Calculated properties

HSE06+D3 gives C$_{7}$H$_{5}$NO$_{5}$ [P$\bar{1}$] a calculated E$_{g}$ (direct) of 3.643 eV and a reciprocal of the direction-averaged inverse hole effective mass of 3.151 m_0.

r2SCAN predicts that Cu$_{2}$InGaSe$_{4}$ [I$\bar{4}$] has a calculated E$_{g}$ (direct) of 1.789 eV.

HSE06+D3 predicts that C$_{2}$H$_{4}$N$_{2}$Se$_{2}$ [P2$_{1}$/c] (at 1 GPa) has a calculated E$_{g}$ (direct) of 2.707 eV.

B3LYP gives CdHgSSe [Ima2] ((001) in-plane biaxial strain of +3%, no out-of-plane cell relaxation) a calculated E$_{g}$ (direct) of 0.982 eV.

B3LYP predicts that InSbF$_{6}$ [C2/m] (+3% [100] uniaxial strain, lateral dimensions fixed) has a calculated E$_{g}$ (direct) of 5.240 eV.

HSE06+D3(BJ) predicts that C16H10ZnN4S4 [C2] has a calculated E$_{g}$ (direct) of 3.672 eV.

HSE06 predicts that SiO$_{2}$ [P1] (uniaxially strained by +1% along [100]) has a calculated E$_{g}$ (direct) of 7.555 eV, a total energy per atom referenced to zero strain of 0.528 meV/atom and a uniaxial stress σ (positive in tension) of 1.184 GPa. In experiments on unstrained SiO2 (P42/mnm), the optical gap is 8.75 eV (single crystal, 290 K, optical absorption threshold).

rev-vdW-DF2 gives PbSiP$_{2}$ [P3m1] a calculated E$_{g}$ (direct) of 0.769 eV.

r2SCAN gives Kr [Fm$\bar{3}$m] (at 8 GPa) a calculated E$_{g}$ (direct) of 8.670 eV. Measurements on Kr (solid, Fm-3m) at ambient pressure find a band gap of 11.61 eV.

HSE06 predicts that NiPbH6 [R-3m] has a calculated E$_{g}$ (direct) of 3.230 eV and a reciprocal of the direction-averaged inverse hole effective mass of 0.394 m_0.

HSE12 gives LaVO$_{3}$ [Imma] (remark: doubtful) a calculated E$_{g}$ (direct) of 3.674 eV.

evGW@r²SCAN gives In$_{3}$Al$_{2}$PSb$_{4}$ [C2] (-1.5% biaxial strain parallel to (001)) a calculated E$_{g}$ (direct) of 1.443 eV.